1. A7 Sb: r2SCAN (remark: without LO-TO splitting) highest Γ-point phonon frequency 160 cm⁻¹; vs measured: highest zone-centre phonon = 150.1 cm⁻¹ (rhombohedral beta-antimony, Raman microscopy)